Simulation summary

Within PBE, rhombohedral Pd$_{3}$Au$_{3}$Sn$_{2}$ (R3m) (at the lattice parameters of Pd$_{3}$Cu$_{3}$Sn$_{2}$) is found to have a mean density of states in a window of roughly ±0.2 eV centred on E$_{F}$ of 0.352 states/eV per atom.

In the lab, CdSnO3 (Pnma) shows a band gap of 3.0 eV (powder). Within HSE06@PBE, rhombohedral cadmium metastannate (R32) is found to have a calculated E$_{g}$ (direct) of 2.129 eV.

As measured, CeRu2Si2 (I4/mmm) has a volume of 17.15 Å³/atom (diffraction). Within PBE, CeRu2Si2 (I4/mmm, no. 139) is found to have a cell volume per atom of 17.2 Å³ per atom.

Within PBE, hexagonal Al$_{2}$Ag$_{3}$In$_{3}$ (P$\bar{6}$m2) (at the lattice parameters of Mg$_{2}$Ag$_{3}$In$_{3}$) is found to have an average distance from each atom to its closest neighbor of 2.979 Å and a mean distance between the aluminum site and the 12 closest atoms of 3.082 Å.

rhombohedral indium(III) fluoride (R$\bar{3}$c) (under 10 GPa pressure) was studied in AM05 (remark: without LO-TO splitting), where its top zone-centre optical mode equals 564 cm-1.

rhombohedral PtNi$_{4}$ (R$\bar{3}$m) (biaxial ε$_{∥}$ = +1%, (0001) plane) was studied in PBE (remark: doubtful), where its total energy per atom referenced to zero strain equals 2.934 meV per atom.

As measured, InS (Pnnm) has a volume of 23.29 Å³/atom (diffraction). hexagonal indium monosulfide (P6$_{3}$/mmc) was studied in MACE-MPA-0+D3(BJ) (machine-learned potential), where its cell volume per atom equals 27.1 Å³ per atom.

orthorhombic dimolybdenum carbide was studied in PBE, where its mean density of states in a window of roughly ±0.4 eV centred on E$_{F}$ equals 0.552 states/eV per atom.